DFT results

Calculations on CdSn3Se4 [Pm-3m, cubic] with HSE (remark: doubtful: it includes the strain energy of another functional's geometry) yield a formation enthalpy of -0.43 eV atom⁻¹.

Calculations on D022 VAl3 [I4/mmm, tetragonal] (-1.6% uniaxial deformation along [100]) with HSE yield a lowest zone-centre optic mode frequency (negative when imaginary) of 229.0 cm⁻¹.

With MACE-MPA-0 (machine-learned potential), we obtain for V3Al [P4/mmm, tetragonal] (biaxial ε∥ = -0.8%, (100) plane) (remark: without LO-TO splitting) an ω_max(Γ) of 291 cm⁻¹.

Calculations on SrMg4S5 [C2/m, monoclinic] with r²SCAN yield a ρ_calc of 2.923 g/cc, a mean nearest-neighbour (NN) spacing of 2.590 Å, an a of 12.60 Å, a cell length b of 3.793 Å, a cell parameter along the c axis of 9.411 Å and a β (conventional cell) of 119.3 degrees.

Calculations on LaNi2P2 [I4/mmm, tetragonal] ((001) in-plane biaxial strain of +2%, no out-of-plane cell relaxation) with GGA-PBEsol yield a phonon-limited in-plane resistivity ρab at room temperature of 37.37 uOhm cm, a phonon-limited resistivity along the c axis at room temperature of 22.19 uOhm cm, an electron-phonon coupling parameter of 0.467 and a conduction-electron mean free path at room temperature of 6.302 nm. In the lab, unstrained LaNi2P2 (I4/mmm) shows a resistivity of 152 μΩ cm (polycrystal, 300 K, four-probe ac).

Calculations on CsCuSe [Cmcm] with DFT-LDA yield a hole effective mass (harmonic mean over directions) of 0.458 mₑ, a modulus of rigidity (Hill average) of 7.13 GPa, a Hill-averaged Young's modulus of 19.12 GPa, a VRH Poisson's ratio of 0.341 and an aggregate compressional wave velocity VP of 2.552 km/s.

With r²SCAN, we obtain for LiZrSe2 [P-3m1] a formation enthalpy of -1.56 eV atom⁻¹.

Calculations on BeZn3Se3Te [R3m, rhombohedral] with GW (G₀W₀@r2SCAN) yield a calculated VBM–CBM gap of 2.10 eV.